1. Na4HI3 (Pm-3m, No. 221): LDA V/N 29 Å^3/atom
2. CaBr2 (calcium bromide) (Fm-3m, No. 225): LDA V/N 28 Å^3/atom [expt.: CaBr2 (Pnnm): volume = 32.74 Å³/atom (diffraction)]
3. MoWC2 (P-3m1, No. 164): r2SCAN V/N 10 Å^3/atom
4. sylvite (potassium chloride): LDA V/N 28 Å^3/atom [expt.: volume = 31.15 Å³/atom (diffraction)]
5. Tl3TaO4 (I-43m, No. 217): PBEsol V/N 20 Å^3/atom
6. LaNiC2 (lanthanum nickel carbide) (Amm2, No. 38): PBEsol V/N 13 Å^3/atom
7. antiperovskite Sr3PbO (Pm-3m, No. 221): PBEsol V/N 27 Å^3/atom [expt.: volume = 27.32 Å³/atom (diffraction)]
8. TaW (Pm-3m, No. 221): PET-OMat-S (machine-learned potential) V/N 17 Å^3/atom
9. ScAlN2 (P-4m2, No. 115): MS2 V/N 12 Å^3/atom
10. In3As2Sb (I-4m2, No. 119): PBEsol V/N 30 Å^3/atom
11. RbYS2 (R-3m, No. 166): PBEsol V/N 26 Å^3/atom [expt.: volume = 26.95 Å³/atom (302 K, diffraction)]
12. rock-salt zirconium mononitride (Fm-3m, No. 225): PBE V/N 12 Å^3/atom [expt.: volume = 11.99 Å³/atom (diffraction)]